Calculated properties

When a (100)-oriented Ba2Ca2Fe5LaO13 surface (Ima2, orthorhombic) is calculated with r2SCAN+U (remark: may be polar), the γ_surf is 1.33 J/m².
We ran r2SCAN+rVV10 on AsLiSr (P-6m2, hexagonal) and found that its E_form is -1.12 eV/atom.
When the (110) surface of TiV4MnRu2 (P4/mmm) is calculated with r2SCAN meta-GGA, the work function φ is 4.54 eV.
When Si3Ti3V2 (P63/mcm, hexagonal) is calculated with DFT (PBEsol), the E_form is -0.81 eV/atom.
We ran r2SCAN meta-GGA on Tl2Te (P63/mmc) and found that its theoretical E_gap is 0.00 eV.
We ran r2SCAN meta-GGA on N3NbTi2 (P4/nmm, tetragonal) and found that its E_form is -1.67 eV/atom.
We ran r2SCAN+rVV10 on Cd2Hg (P-3m1, trigonal) and found that its E_form is 0.01 eV/atom.
When a (001)-oriented Hf4Mg3O16Zn5 surface (P2, monoclinic) is calculated with r2SCAN meta-GGA, the ionisation energy is 5.82 eV.
When Th3P4-type titanium(IV) nitride (I-43d, cubic) is calculated with HSE06 hybrid DFT, the theoretical E_g (direct) is 1.04 eV, the theoretical density is 5.27 g/cm3 and the ΔE vs. competing phases is 246 meV per atom.
When Bi2S2Se (R-3m, rhombohedral) is calculated with r2SCAN+rVV10, the theoretical density is 6.86 g/cm3, the ΔE vs. competing phases is 42 meV per atom and the cohesive energy E_c is 3.20 eV/atom.
When Al6Ca2O11 (P42/mnm, tetragonal) is calculated with HSE06 hybrid DFT, the theoretical E_gap is 6.54 eV.
Experimentally, Co2Nb (Fd-3m) has a volume of 12.95 Å³/atom (diffraction). We ran r2SCAN meta-GGA on cubic Laves phase Co2Nb and found that its V/N is 13.0 A^3/atom.
When Ba21P4S14 (C2/m, monoclinic) is calculated with r2SCAN+rVV10 (remark: the magnetic order is undecided), the site magnetic moment (max.) is 0.03 Bohr magnetons, the saturation magnetization is 0.01 T and the unsigned degree of spin polarisation at E_F is 28 %.
We ran DFT (PBEsol) on B24KN6Sb6Sc21 (P-62m, hexagonal) and found that its magnetic moment per atom is 0.00 μB per atom.
When a (001)-oriented AlGeMg surface (Pnma, orthorhombic) is calculated with r2SCAN meta-GGA, the γ_surf is 0.58 J/m².
When TlSiTe2 (P-421c) is calculated with r2SCAN+rVV10, the E_form is -0.17 eV/atom.
When K_Ra in H2MgRa2S2 (I4/mmm, tetragonal) is calculated with the study of a defect (r2SCAN, against HSE06's band edges), the formation energy of the dopant with the Fermi level at midgap is 1.40 eV.
We ran r2SCAN+rVV10 on PbSnNb2S4 (P-3m1) and found that its theoretical density is 6.24 g/cm3, its ΔE vs. competing phases is 0 meV per atom, its cohesive energy E_c is 5.09 eV/atom and its DOS at E_F is 0.27 per eV per atom.
We ran r2SCAN meta-GGA on Hf26Nb2Mo4C19N13 (P4/mmm) and found that its theoretical E_gap is 0.00 eV.
When CdGe3Se4 (R3m, rhombohedral) is calculated with r2SCAN+rVV10, the theoretical density is 5.81 g/cm3, the ΔE vs. competing phases is 419 meV per atom, the cohesive energy E_c is 2.98 eV/atom and the DOS at E_F is 0.25 per eV per atom.
When CaCsSiTe3 (P-31m, trigonal) is calculated with r2SCAN+rVV10, the V/N is 39.1 A^3/atom.
When La5Mg (P4/mmm, tetragonal) is calculated with r2SCAN meta-GGA, the V/N is 36.4 A^3/atom.
When Ga15O40PdRhSn7 (P1, triclinic) is calculated with r2SCANh, the theoretical band gap including spin-orbit coupling is 2.07 eV, the theoretical density is 5.95 g/cm3 and the ΔE vs. competing phases is 104 meV per atom.
We ran r2SCAN meta-GGA on ordered IrGa0.5Al0.5 (Fm-3m, cubic) and found that its average vacancy-set energy is -0.48 eV.